Calculated properties

Q: What does PBE+D3(BJ) give for TaNb3S8 (P2/m) (-1% biaxial strain in the (001) plane)?
A: The distance from sulfur to the furthest atom in its first coordination sphere is 2.465 angstrom and the out-of-plane strain normal to (001) is 0.336 %.

Q: What does PW91 give for wurtzite CuCl ((0001) plane strained biaxially by -1%) (remark: without LO-TO splitting)?
A: The maximum zone-center phonon frequency (no LO-TO splitting) is 250 1/cm.
Experimentally, unstrained CuCl (F-43m) has a highest zone-centre phonon of 173 cm⁻¹ (single crystal, 80 K, Raman).

Q: What does MACE-MPA-0 (machine-learned potential) give for BaPd₂PSb (P4mm) ((001) plane strained biaxially by +1%)?
A: The volume per atom is 23.6 Å3/atom.

Q: What does PBEsol give for Pt₆CoNiSi₈ (Cm) ((001) plane strained biaxially by +3%)?
A: The distance from silicon to the furthest atom in its first coordination sphere is 2.956 angstrom and the out-of-plane strain normal to (001) is -2.416 %.

Q: What does PBEsol give for FeVO₄ (Cmmm)?
A: The E_form is -1.92 eV per atom.
In experiments on FeVO4 (P-1), the formation enthalpy is -277.72 kcal/mol (298 K).

Q: What does PBEsol give for CdSiMoO₆ (P312) (+2.4% axial strain in the [11̄00] direction)?
A: The mean ε_trans is -0.876 %.

Q: What does PBE give for wurtzite InP (P63mc)?
A: The mass per unit volume is 4.589 g/cm³, the mean nearest-neighbor separation is 2.576 angstrom, the lattice constant a is 4.203 angstrom, the unit cell dimension c is 6.896 angstrom and the average distance from the In site to its 4 nearest neighbors is 2.578 angstrom.
When InP (P63mc) is measured, a = 4.142, c = 6.801 Å (nanostructure, X-ray diffraction). When InP (cubic, F-43m) is measured, the density is 4.81 g/cm³ (300 K).

Task: estimate the LDA result for NiAs-type MnSe (P6₃/mmc) (+1% axial strain in the [11̄00] direction) (remark: without LO-TO splitting).
Answer: maximum zone-center phonon frequency (no LO-TO splitting) 198 1/cm

Task: estimate the MACE-MPA-0 (machine-learned potential) result for antiperovskite La₃InN ((001) plane strained biaxially by -3%) (remark: without LO-TO splitting).
Answer: maximum zone-center phonon frequency (no LO-TO splitting) 229 1/cm

Q: What does SevenNet-l3i5 (machine-learned potential) give for Eu2SeTe (R-3m)?
A: The Voigt–Reuss–Hill shear modulus is 20.82 GPa, the modulus of elasticity (Hill average) is 50.25 GPa, the elastic modulus C11 is 55.94 GPa, the elastic modulus C12 is 12.13 GPa, the elastic modulus C13 is 18.76 GPa and the elastic modulus C33 is 45.89 GPa.

Q: What does HSE06@PBE give for rhombohedral perovskite LaAlO₃ (under uniaxial strain of +2.4% in the [11̄00] direction, other dimensions fixed)?
A: The calculated minimum direct energy gap is 5.610 eV.
Experiment gives unstrained LaAlO3 (perovskite, R-3c) a band gap of 5.6 eV.

Q: What does PBEsol give for a two-dimensional crystal of BiSbTe₃?
A: The calculated E_gap is 0.86 eV.

Q: What does LDA give for alpha-quartz SiO2 (P3221)?
A: The volume per atom is 12.3 Å3/atom.
As measured, SiO2 (P3221) has a volume of 12.55 Å³/atom (diffraction).

Task: estimate the revPBE+SOC result for dhcp Pd (P63/mmc) (+1% biaxial strain in the (0001) plane).
Answer: density of states within about 0.2 eV of the Fermi energy 2.203 states/eV per atom and mean Fermi speed 2.145 10⁵ m/s

Task: estimate the PBEsol result for ZnMgFeH₆ (F4̄3m) (remark: doubtful).
Answer: min. optical phonon freq. at Γ (imag. as negative) -67.64 1/cm

Task: estimate the PBE+D3 result for Mg₃N₂O₈ (P2₁/c) (-2% axial strain in the [001] direction).
Answer: calculated minimum direct energy gap 5.069 eV